Simulation summary

garnet-type Co₃Al₂Si₃O₁₂
functional: r2SCAN+rVV10
mean atomic volume: 9.3 Å³ per atom
observed: volume = 9.41 Å³/atom (diffraction)

Ag8GeS6 [Pna21]
functional: DFT (PBE)
remark: it relaxed far from the starting structure
mean atomic volume: 20.9 Å³ per atom
observed: volume = 19.99 Å³/atom (diffraction)

cubic Sb₂O₃ [Fd-3m, No. 227]
functional: r2SCAN+rVV10
mean atomic volume: 17.1 Å³ per atom
observed: volume = 17.17 Å³/atom (diffraction)

C15 TaV2 [Fd-3m]
functional: SCAN
mean atomic volume: 14.7 Å³ per atom
observed: volume = 15.29 Å³/atom (diffraction)

orthorhombic EuBiW₂O₉ [Pnma, No. 62]
functional: PBE+U
mean atomic volume: 14.6 Å³ per atom
observed: volume = 13.99 Å³/atom (293 K, diffraction)

K3Nb2AsSe11 [Cc]
functional: revPBE+D3
mean atomic volume: 26.1 Å³ per atom
observed: volume = 27.76 Å³/atom (diffraction)

CsCl-type RhAl
functional: PET-OMATPES (a learned potential that was trained on r2SCAN), at its own relaxed structure and not DFT's
mean atomic volume: 13.2 Å³ per atom

D023 HfAl₃ [I4/mmm, No. 139]
functional: MACE-MPA-0 (a learned potential that was trained on PBE), at its own relaxed structure and not DFT's
mean atomic volume: 16.9 Å³ per atom

Heusler Ni₂NbGa
functional: OFR2
mean atomic volume: 13.0 Å³ per atom

cubic Mn₅Si₃O₁₂ [Ia-3d, No. 230]
functional: PBEsol, at 300 K with vibrations, on the crystal relaxed again in that
mean atomic volume: 10.4 Å³ per atom
observed: volume = 10.40 Å³/atom (diffraction)

Mg₃Al₂Si₃O₁₂ garnet
functional: r2SCAN meta-GGA
mean atomic volume: 9.3 Å³ per atom
observed: volume = 9.39 Å³/atom (diffraction)

orthorhombic Ta₃N₅ [Cmcm, No. 63]
functional: BLYP
mean atomic volume: 13.4 Å³ per atom
observed: volume = 12.82 Å³/atom (diffraction)

D03 Fe₃Ga [Fm-3m, No. 225]
functional: AM05
mean atomic volume: 11.3 Å³ per atom
observed: Fe3Ga (Pm-3m): volume = 12.45 Å³/atom (diffraction)

monoclinic Cs₂ZnGe₃S₈ [P2₁/c, No. 14]
functional: PBE0
remark: it relaxed far from the starting structure
mean atomic volume: 30.2 Å³ per atom
observed: volume = 27.55 Å³/atom (293 K, diffraction)

rocksalt ThN [Fm-3m, No. 225]
functional: DFT-LDA
mean atomic volume: 16.6 Å³ per atom
observed: volume = 17.07 Å³/atom (diffraction)

Ca2MgSi2O7 [P-421m]
functional: DFT (PBE)
mean atomic volume: 13.1 Å³ per atom
observed: volume = 12.81 Å³/atom (297 K, diffraction)

orthorhombic SrGa₂S₄ [Fddd, No. 70]
functional: r2SCAN+D4
mean atomic volume: 23.3 Å³ per atom

hexagonal Ce₇Ni₃ [P6₃mc, No. 186]
functional: AM05
mean atomic volume: 22.0 Å³ per atom

orthorhombic Ba₂BiInS₅ [Cmc2₁, No. 36]
functional: r2SCAN meta-GGA
mean atomic volume: 28.0 Å³ per atom
observed: volume = 27.36 Å³/atom (293 K, diffraction)

rhombohedral RbTbSe₂ [R-3m, No. 166]
functional: r2SCAN meta-GGA
mean atomic volume: 30.9 Å³ per atom
observed: volume = 30.37 Å³/atom (153 K, diffraction)

ThCr2Si2-type BaPd₂As₂
functional: rev-vdW-DF2
mean atomic volume: 21.2 Å³ per atom

InPS4 [I-4]
functional: BEEF-vdW
mean atomic volume: 26.4 Å³ per atom
observed: volume = 23.87 Å³/atom (diffraction)

defect chalcopyrite CdGa₂S₄
functional: r2SCAN-L
mean atomic volume: 22.9 Å³ per atom
observed: volume = 22.37 Å³/atom (diffraction)

InGaO₃ II
functional: HSE06+D3
mean atomic volume: 11.3 Å³ per atom
observed: volume = 11.42 Å³/atom (diffraction)

rhombohedral BiSbTeSe₂ [R3m, No. 160]
functional: DFT-LDA
mean atomic volume: 28.1 Å³ per atom

monoclinic TaPt₃ [P2₁/m, No. 11]
functional: B3LYP
mean atomic volume: 16.2 Å³ per atom
observed: volume = 15.35 Å³/atom (diffraction)

hcp Re [P6₃/mmc, No. 194]
functional: rev-vdW-DF2
mean atomic volume: 14.8 Å³ per atom
observed: volume = 14.71 Å³/atom (diffraction)

cubic Cd₄As₂I₃ [Pa-3, No. 205]
functional: BEEF-vdW
mean atomic volume: 33.6 Å³ per atom
observed: volume = 30.46 Å³/atom (diffraction)

monoclinic CuMnO₂ [C2/m, No. 12]
functional: B3LYP
mean atomic volume: 12.1 Å³ per atom
observed: volume = 11.38 Å³/atom (diffraction)

hexagonal Th₇Rh₃ [P6₃mc, No. 186]
functional: DFT (PBE)
mean atomic volume: 27.6 Å³ per atom
observed: volume = 27.40 Å³/atom (diffraction)

AlB2-type HoB₂
functional: r2SCAN0
mean atomic volume: 11.8 Å³ per atom
observed: volume = 11.85 Å³/atom (diffraction)

berndtite (SnS₂) [P-3m1, No. 164]
functional: r2SCAN+rVV10, at 300 K with vibrations
mean atomic volume: 23.3 Å³ per atom